Computed values

Formula, Symmetry, System, Functional, Remark, Result, expt.
CoCuIn intermetallic, P3m1, -, r2SCAN, -, density of states N(E) averaged over approximately E_F ± 0.2 eV 0.528 states/eV per atom; mean magnitude of the group velocity on the Fermi surface 4.892 10⁵ m/s; spin polarization near the Fermi level -53.87 %; maximum spin magnetic moment on a single atom 1.825 Bohr magnetons, -
tungsten molybdenum selenide WMoSe4, -, "two-dimensional crystal, uniaxial strain ε_xx = +1.5%, x ∥ shortest lattice vector", PBEsol, -, lattice parameter a 3.318 Å; unit cell dimension b 5.648 Å; mean nearest-neighbour (NN) spacing 2.515 Å; geometric thickness (center to center of the outermost atoms) 3.320 Å; shortest W nearest-neighbour distance 2.513 Å; longest W–neighbour distance in the first coordination sphere 2.528 Å, -
Sn2Si4C3Ge3, P3m1, -, PBE+SOC, -, density of states N(E) averaged over approximately E_F ± 0.4 eV 0.103 states/eV per atom, -
VCr2As2I2, C2/m, "+2% (001) biaxial strain, out-of-plane dimension fixed", PBEsol, -, net magnetic moment μ 1.28 Bohr magnetons per atom, -
In6PAs5, P3m1, "biaxial ε_∥ = -2.4%, (0001) plane", GFN1-xTB (tight binding), -, V/N 27.1 Å³ per atom, -
WSe3, P4/ncc, -, PBE+D3(BJ), -, V/N 27.9 Å³ per atom, -
Tl9Sb2AsS9, P3m1, "biaxial ε_∥ = +3%, (11-20) plane", revPBE, doubtful, m_h* (harmonic average over directions) 1.675 mₑ, -
InGaAsSb, R3m, at 2 GPa, PET-OMat-S (machine-learned potential), -, min. optical phonon freq. at Γ (imag. as negative) 36.60 cm^-1, -
Fe2CoNi, Amm2, -, PBE, -, V/N 11.4 Å³ per atom, -
Ta4NbC5, R-3m, -, PET-MAD-S 1.6 (machine-learned potential), -, K_0 247 GPa, -
ZrHf3Se3STe4, Cm, -, PBE+D3(BJ), -, theoretical band gap E_g 0.00 eV, -
potassium silver tin fluoride KAgSnF6, F-43m, -, PBE+D3(BJ), -, enthalpy of formation -2.26 eV atom⁻¹, -
indium sulfide InS, P-6m2, -, PBE+D3(BJ), -, min. optical phonon freq. at Γ (imag. as negative) 21.82 cm^-1, -
indium telluride InTe, P-6m2, -, PBE+D3(BJ), -, K_0 24 GPa, InTe (I4/mcm): bulk modulus 28.7 GPa (high-pressure diffraction)
normal spinel TiMg2O4, -, -, LDA, -, enthalpy of formation -3.25 eV atom⁻¹, "formation enthalpy -2164 kJ/mol, or -3.2041 eV/atom (298 K)"
indium gallium aluminum arsenide InGaAlAs3, P3m1, -, LDA, -, polycrystalline shear modulus in the Voigt-Reuss-Hill approximation 37.51 GPa; E_VRH 95.05 GPa; c11 123.1 GPa; c12 41.83 GPa; c13 36.20 GPa, -
Pb2TiS4Se2, P-3m1, at the lattice parameters of TiSn2S4Se2, PBE+D3(BJ), -, "mean nearest-neighbour (NN) spacing 2.638 Å; ⟨d_NN⟩ (Pb site, 6-fold coordination) 2.823 Å", -
ruthenium palladium titanium germanide RuPdTi2Ge4, Pm, -, PBEsol, -, V/N 15.8 Å³ per atom, -
Sn3PO4F3, R3, -, LAK, -, CBM effective mass 0.85 mₑ, -
NaTlZn2F6, Pmm2, at 5 GPa, WC, -, CBM effective mass 0.59 mₑ, -
RhCuAl4 intermetallic, Cmmm, -, r2SCAN, -, V/N 16.4 Å³ per atom, -
α-quartz SiO2, P3_121, at 10 GPa, PET-MAD-S 1.6 (machine-learned potential), -, min. optical phonon freq. at Γ (imag. as negative) 153.5 cm^-1, -
magnesium lead fluoride Mg3PbF8, Pm-3m, -, rSCAN, doubtful: it includes the strain energy of another functional's geometry, enthalpy of formation -3.28 eV atom⁻¹, -
ZrWTe8, P422, +1.2% biaxial strain in the (001) plane, PBEsol, -, V/N 29.2 Å³ per atom, -
MoCo intermetallic, P-6m2, at the lattice parameters of MoRu, PBEsol, -, net magnetic moment μ 0.34 Bohr magnetons per atom, -
Au3Ag2 intermetallic, P4/mmm, -, PBEsol, -, volumetric mass density 15.84 g/cm3; mean nearest-neighbour (NN) spacing 2.807 Å; lattice parameter a 3.348 Å; c lattice constant 15.09 Å; average first-shell bond length around the Au site 2.984 Å, -
ilmenite BiNaO3, -, under +3.6% shear between [11-20] and [1-100], PBEsol, -, mean nearest-neighbour (NN) spacing 2.154 Å; shortest Bi nearest-neighbour distance 2.101 Å; longest Bi–neighbour distance in the first coordination sphere 2.171 Å, -
Hf2SiN4, Imma, -, PBE, -, CBM effective mass 0.35 mₑ, -
strontium manganese phosphide Sr3MnP3, Cmce, -, PBE, -, enthalpy of formation -0.93 eV atom⁻¹, -
Ga6NSb5, Cm, -, PBE+D3, -, density of states N(E) averaged over approximately E_F ± 0.4 eV 0.200 states/eV per atom, -
scandium indium aluminum sulfide ScInAl2S6, R3, -, PBEsol, -, static dielectric constant ε_0 19.3, -
scandium gallium nitride Sc2GaN3, P-3m1, at 3 GPa, PBE, -, theoretical band gap E_g 0.79 eV, -